1. La₂Ag₂Zn (C2/m, #12): r2SCAN cell volume per atom 25.6 Å^3/atom
2. Fe4CoAl2 (R-3m): r2SCAN cell volume per atom 12.0 Å^3/atom
3. Ba₆Au₂Al (Immm, #71): r2SCAN cell volume per atom 42.0 Å^3/atom
4. Pd₆PtGe₂ (R-3m, #166): r2SCAN cell volume per atom 15.4 Å^3/atom
5. Pt₂Ga (Fm-3m, #225): r2SCAN cell volume per atom 16.4 Å^3/atom [lab value: Pt2Ga (Pmma): volume 14.67 Å³/atom (diffraction)]
6. Zn₃GaO₄ (I-42m, #121): r2SCAN cell volume per atom 12.1 Å^3/atom
7. C13H17N3O (Cc): r²SCAN+rVV10 cell volume per atom 8.4 Å^3/atom
8. TaCu (P4/nmm): r2SCAN cell volume per atom 14.8 Å^3/atom
9. MgGa2Cl6 (C2/c): r²SCAN+rVV10 cell volume per atom 25.2 Å^3/atom
10. Mg₄Sn₂Bi (P2₁/m, #11): r2SCAN cell volume per atom 24.8 Å^3/atom
11. La₄P₃Se (Cmmm, #65): r²SCAN+rVV10 cell volume per atom 27.7 Å^3/atom
12. SrMgRh (Pnma, #62): r2SCAN cell volume per atom 23.3 Å^3/atom